Calculated properties

compound, symmetry, case, measured, functional, result
Sn2TiS3Se3, P3m1, at 2 gigapascals, -, r2SCAN+rVV10, unit-cell edge length a 3.639 Å; length of lattice vector c 17.41 Å; crystallographic density D_x 5.143 g/cc; nearest-neighbor distance averaged over all atoms 2.560 Å; shortest bond length from Sn to its first coordination sphere 2.563 Å; maximum first-shell bond length around tin 2.655 Å
RuPSe, P2_1/c, +1.5% biaxial strain parallel to (001), "unstrained RuPSe (arsenopyrite type, P21/c): density = 7.14 g/cm³ (298 K, X-ray density)", r2SCAN meta-GGA, unit-cell edge length a 6.025 Å; unit-cell edge length b 6.038 Å; length of lattice vector c 6.002 Å; crystallographic density D_x 6.950 g/cc; nearest-neighbor distance averaged over all atoms 2.409 Å; shortest bond length from P to its first coordination sphere 2.402 Å
NbRu2Al, Fm-3m, +1% uniaxial strain along [111], "unstrained NbRu2Al (Fm-3m): a = 6.15 Å (295 K, powder X-ray diffraction)", r2SCAN meta-GGA, unit-cell edge length a 6.164 Å; crystallographic density D_x 9.136 g/cc; nearest-neighbor distance averaged over all atoms 2.661 Å; shortest bond length from Al to its first coordination sphere 2.661 Å; maximum first-shell bond length around aluminum 2.692 Å; mean ε_trans -0.275 %
ordered Sc0.5In0.5N, P-4m2, uniaxial strain ∥ [001]: -0.75%, -, r2SCAN meta-GGA, unit-cell edge length a 3.525 Å; length of lattice vector c 4.844 Å; crystallographic density D_x 5.180 g/cc; nearest-neighbor distance averaged over all atoms 2.122 Å; shortest bond length from N to its first coordination sphere 2.105 Å; maximum first-shell bond length around nitrogen 2.173 Å
PbSnS2, P2_1/m, -, "PbSnS2 (teallite, Pnma): density = 6.36 g/cm³ (measured specific gravity)", r2SCAN+rVV10, unit-cell edge length a 6.278 Å; unit-cell edge length b 4.117 Å; length of lattice vector c 8.324 Å; crystallographic density D_x 6.483 g/cc; nearest-neighbor distance averaged over all atoms 2.649 Å; conventional-cell β 111.8 deg
CsLaS2, R3m, -, -, r2SCAN meta-GGA, unit-cell edge length a 4.319 Å; length of lattice vector c 24.49 Å; crystallographic density D_x 4.230 g/cc; nearest-neighbor distance averaged over all atoms 3.075 Å; average distance from S to its 3 nearest neighbors 2.926 Å
MgCuAl, Imma, -, -, r2SCAN meta-GGA, unit-cell edge length a 5.123 Å; unit-cell edge length b 5.202 Å; length of lattice vector c 7.006 Å; crystallographic density D_x 4.085 g/cc; nearest-neighbor distance averaged over all atoms 2.647 Å; shortest bond length from Al to its first coordination sphere 2.530 Å
Ge2Si, P-3m1, +1.5% biaxial strain parallel to (0001), -, r2SCAN meta-GGA, unit-cell edge length a 4.012 Å; length of lattice vector c 9.630 Å; crystallographic density D_x 4.288 g/cc; nearest-neighbor distance averaged over all atoms 2.422 Å; shortest bond length from Ge to its first coordination sphere 2.407 Å; maximum first-shell bond length around germanium 2.458 Å
In4Sn, C2/m, +0.75% biaxial strain in the (001) plane, -, r2SCAN meta-GGA, unit-cell edge length a 5.632 Å; unit-cell edge length b 3.516 Å; length of lattice vector c 13.52 Å; crystallographic density D_x 7.171 g/cc; nearest-neighbor distance averaged over all atoms 3.256 Å; shortest bond length from In to its first coordination sphere 3.244 Å
Cs2Cd2SnTe4, C2/m, -, -, r2SCAN meta-GGA, unit-cell edge length a 17.41 Å; unit-cell edge length b 4.715 Å; length of lattice vector c 9.009 Å; crystallographic density D_x 5.306 g/cc; nearest-neighbor distance averaged over all atoms 3.104 Å; conventional-cell β 108.6 deg
V2CGe MAX phase, -, at 3 gigapascals, "V2CGe (P63/mmc) at ambient pressure: a = 3.003 Å (powder, X-ray diffraction), density = 6.5 g/cm³", r2SCAN meta-GGA, unit-cell edge length a 2.986 Å; length of lattice vector c 11.99 Å; crystallographic density D_x 6.695 g/cc; nearest-neighbor distance averaged over all atoms 2.167 Å; shortest bond length from Ge to its first coordination sphere 2.587 Å; maximum first-shell bond length around germanium 2.587 Å
ScLaPt2Al2, P-3m1, at 12 gigapascals, -, r2SCAN meta-GGA, unit-cell edge length a 4.377 Å; length of lattice vector c 6.625 Å; crystallographic density D_x 9.489 g/cc; nearest-neighbor distance averaged over all atoms 2.687 Å; shortest bond length from La to its first coordination sphere 3.178 Å; maximum first-shell bond length around lanthanum 3.313 Å
Tl3SCl, C2/m, -, -, r2SCAN+rVV10, unit-cell edge length a 12.26 Å; unit-cell edge length b 4.058 Å; length of lattice vector c 12.13 Å; crystallographic density D_x 7.577 g/cc; nearest-neighbor distance averaged over all atoms 2.959 Å; conventional-cell β 98.42 deg
BaCdGa3, F222, -, -, r2SCAN meta-GGA, unit-cell edge length a 6.544 Å; unit-cell edge length b 6.524 Å; length of lattice vector c 11.11 Å; crystallographic density D_x 6.428 g/cc; nearest-neighbor distance averaged over all atoms 2.837 Å; average distance from Cd to its 4 nearest neighbors 2.744 Å
RbNa2F3, Immm, -, -, r2SCAN meta-GGA, unit-cell edge length a 3.648 Å; unit-cell edge length b 4.515 Å; length of lattice vector c 11.66 Å; crystallographic density D_x 3.259 g/cc; nearest-neighbor distance averaged over all atoms 2.333 Å; average distance from Na to its 5 nearest neighbors 2.242 Å
WMnFeAl, F-43m, -, -, r2SCAN meta-GGA, unit-cell edge length a 5.817 Å; crystallographic density D_x 10.85 g/cc; nearest-neighbor distance averaged over all atoms 2.519 Å